{"compound": "tetragonal BaIr8P4", "space_group": "I4/m", "system": "(110)-oriented surface, film thickness 22.0 Å", "method": "r2SCAN", "density of states within about 0.2 eV of the Fermi level [states/eV per atom]": 0.379}
{"compound": "hexagonal YPt2Ge", "space_group": "P63/mmc", "system": "(11-20)-oriented surface, film thickness 10.8 Å", "method": "r2SCAN", "work function [eV]": 4.0}
{"compound": "tetragonal ThPd2Ge2", "space_group": "I4/mmm", "system": "(100)-oriented surface, film thickness 4.3 Å", "method": "MS-PBEl", "density of states within about 0.2 eV of the Fermi level [states/eV per atom]": 0.591}
{"compound": "rhombohedral LaBiRu2O6", "space_group": "R3", "system": "neutral ruthenium vacancy (V_Ru) (site 2 of 2), 30-atom supercell, referenced to the pure elements", "method": "HSE06", "remark": "doubtful: it includes the strain energy of another functional's geometry", "defect formation energy [eV]": 1.3}
{"compound": "tetragonal Ba2CaNBi", "space_group": "P4/mmm", "method": "B1WC", "computed band gap [eV]": 0.4}
{"compound": "AgGaTe2", "space_group": "I-42d", "system": "Cr substituting for Ag, 1 in 8", "method": "HSE06", "computed widest gap near the Fermi level [eV]": 0.810, "computed gap between filled and empty levels [eV]": 0.810, "net spin moment of the cell [μB]": 5, "largest spin moment on one atom [μB]": 4.147, "measured": "undoped AgGaTe2 (I-42d): band gap 1.32 eV"}
{"compound": "monoclinic Sr3Au2Ga4", "space_group": "C2/m", "system": "(110)-oriented surface, film thickness 8.3 Å", "method": "r2SCAN", "computed band gap [eV]": 0.0}
{"compound": "orthorhombic ordered Mg0.5Cd0.5Zr3", "space_group": "Cmmm", "method": "r2SCAN", "density of states within about 0.4 eV of the Fermi level [states/eV per atom]": 0.941, "shear modulus (Hill average) [GPa]": 43.74, "Young's modulus (Hill average) [GPa]": 112.7, "energy of mixing from MgZr3 and CdZr3 in the I4/mmm structure [meV/atom]": 2.978, "Poisson's ratio (Hill average)": 0.288, "longitudinal speed of sound in a polycrystal [km/s]": 4.804}